Computed values

According to LDA, B2 Co1 Ta2 (Immm) has a density of electronic states g(E) within roughly 0.2 eV on either side of the Fermi level of 0.562 states/eV per atom.

At the AM05 level, Fe1 Ni1 Pd1 (C2/m) shows a total magnetic moment per atom of 1.2 Bohr magnetons per atom.

According to r2SCAN+D3(BJ), epsilon-dititanium nitride (P4_2/mnm) (+2.4% biaxial strain in the (100) plane, other dimensions held) has a density of electronic states g(E) within roughly 0.2 eV on either side of the Fermi level of 0.475 states/eV per atom, an energy relative to the unstrained structure of 21.39 meV atom⁻¹ and a half-trace of the in-plane stress tensor (compression negative) of 11.26 GPa.

At the HISS level, LaErLi2Si2 (P-3m1) (on the lattice of LaErCu2Si2) shows a density of electronic states g(E) within roughly 0.2 eV on either side of the Fermi level of 0.161 states/eV per atom, a DOS spin polarization near EF of 14.95 % and a largest local magnetic moment (spin contribution) of 3.032 μ_B.

According to HSE06, Ag3 La4 Rh1 (Pmm2) has a formation enthalpy of -0.4 eV per atom.

At the vdW-DF3-opt1 level, Cd3 Mg1 S1 Se3 (P3m1) (-1.5% biaxial strain in the (0001) plane) shows a computed band gap of 0.8 eV.

According to r2SCAN, Hg3 Pt2 Se2 Te3 (C2/m) has a density ρ of 10.43 g/cc, a mean NN distance of 2.727 Å, an a of 14.64 Å, a b lattice parameter of 3.896 Å, a cell length c of 10.07 Å and a conventional unit cell angle β of 121.8 deg.

At the r2SCAN level, mu-Mo6Co7 (+0.8% uniaxial strain along [0001]) shows an average volume per atom of 13 Å3/atom. In the lab, unstrained Mo6Co7 (R-3m) shows a volume of 12.90 Å³/atom (diffraction).

At the PBEsol level, Al3 Co1 Ti4 (Cm) shows a density of electronic states g(E) within roughly 0.2 eV on either side of the Fermi level of 0.952 states/eV per atom.

At the PBEsol level, Au2 Ca5 (C2/c) (-1.2% uniaxial strain along [010]) shows a density of electronic states g(E) within roughly 0.4 eV on either side of the Fermi level of 0.833 states/eV per atom, an energy relative to the unstrained structure of 0.406 meV atom⁻¹ and an axial stress under uniaxial loading (tensile positive) of -0.305 GPa.

At the OFR2 level, As1 In3 Sb2 (P-3m1) (-0.8% uniaxial strain along [0001]) shows a density of electronic states g(E) within roughly 0.4 eV on either side of the Fermi level of 0.534 states/eV per atom.

At the PET-OMat-S (machine-learned potential) level, Ni1 Sc6 Zn5 (Immm) shows a Voigt–Reuss–Hill shear modulus of 40.35 GPa, a Young's modulus (Voigt–Reuss–Hill average) of 103.2 GPa, a Poisson's ratio from the Hill-averaged bulk and shear moduli of 0.278, a longitudinal acoustic velocity (polycrystalline average) of 5.145 km s⁻¹, a S-wave velocity of the polycrystalline material of 2.851 km s⁻¹ and an elastic Debye temperature θD of 359.0 K.

At the HSE06 level, Cd5HgSSe5 (R3) shows a computed smallest direct gap of 1.308 eV.

According to PBEsol, B2 MnPd (-1% biaxial strain in the (111) plane) (remark: not the ground state; doubtful) has a Fermi-surface average of vF of 4.847 10⁵ m/s.

According to HSE06+D3, C2H12Ga2N2 (P2_1/c) (+0.75% shear strain between [001] and [010]) has a computed smallest direct gap of 6.117 eV, an energy relative to the unstrained structure of -0.047 meV atom⁻¹ and a shear stress σs of 0.079 GPa.

According to r2SCAN, MoCo2PtSi5 (Cm) has a density of electronic states g(E) within roughly 0.2 eV on either side of the Fermi level of 0.088 states/eV per atom.

According to PBEsol, Bi1 Sb1 Tl2 (F-43m) has an average volume per atom of 38 Å3/atom.

At the PBEsol level, Al2 B2 N1 P3 (P3m1) shows a C33 of 345.4 GPa, a C44 of 74.24 GPa, a Poisson's ratio from the Hill-averaged bulk and shear moduli of 0.230, a calculated Vickers hardness (empirical relation) of 13.54 GPa, a longitudinal acoustic velocity (polycrystalline average) of 9.438 km s⁻¹ and a S-wave velocity of the polycrystalline material of 5.585 km s⁻¹.

According to HSE06, Ge1 Se1 Sn1 Te1 (R3m) has a computed smallest direct gap of 0.573 eV.

According to SCAN+rVV10, β-lead dioxide (+0.5% biaxial strain in the (110) plane) has an energy relative to the unstrained structure of 0.421 meV atom⁻¹ and a half-trace of the in-plane stress tensor (compression negative) of 1.949 GPa.

According to HSE06, Rb1 Se2 Yb1 (R-3m) (+1% biaxial strain in the (0001) plane) has a cell length c of 23.67 Å, a density ρ of 5.761 g/cc and a strain perpendicular to the (0001) plane of -0.605 %. Experiment gives unstrained Rb1 Se2 Yb1 (R-3m) a = 4.137, c = 23.643 Å (single crystal, 200 K, single-crystal X-ray diffraction).

According to SG4, antimony selenide (R-3m) (at 2 GPa) (remark: doubtful) has a density of electronic states g(E) within roughly 0.2 eV on either side of the Fermi level of 0.423 states/eV per atom.

At the r2SCAN level, Fe3 Os1 Ta4 (P4/mmm) shows a density of electronic states g(E) within roughly 0.2 eV on either side of the Fermi level of 0.559 states/eV per atom, a DOS spin polarization near EF of 54.17 %, a Voigt–Reuss–Hill shear modulus of 89.02 GPa, a Young's modulus (Voigt–Reuss–Hill average) of 236.9 GPa, a C11 of 352.5 GPa and a C12 of 169.4 GPa.

At the DD-RSH-CAM level, Nb1 O8 Sc2 V1 (Amm2) shows a computed smallest direct gap of 6.361 eV.

According to r2SCAN, Co1 Ni7 (P-6m2) has a formation enthalpy of 0.0 eV per atom.

According to PBEsol, Se4 Ti3 (C2/m) (-0.75% uniaxial strain along [001]) has a total magnetic moment per atom of 0.1 Bohr magnetons per atom.

According to HSE06, Mg1 Pt2 Si2 (Cmcm) has a computed band gap of 0.0 eV.

At the HSE06 level, PbTaNO2 (P4mm) shows an average volume per atom of 14 Å3/atom.

According to RPA@r2SCAN, C4 Ge1 Ta2 Ti1 (R3m) has a formation enthalpy of -0.2 eV per atom.

At the PBEsol level, Al2 W1 Zr2 (P4/mbm) (on the lattice of Zr2WSi2) shows a density of electronic states g(E) within roughly 0.2 eV on either side of the Fermi level of 0.691 states/eV per atom.

At the MACE-MPA-0 (machine-learned potential) level, lithium monoboride (P6_3/mmc) (on the lattice of RhB) shows a lowest Γ-point phonon frequency excluding acoustic modes (imaginary reported as negative) of -689.1 cm⁻¹.

According to LDA, sulfur dioxide (Aea2) (at 6 GPa) has an average volume per atom of 12 Å3/atom. In the lab, SO2 (Aea2) at ambient pressure shows a volume of 18.45 Å³/atom (143 K, diffraction).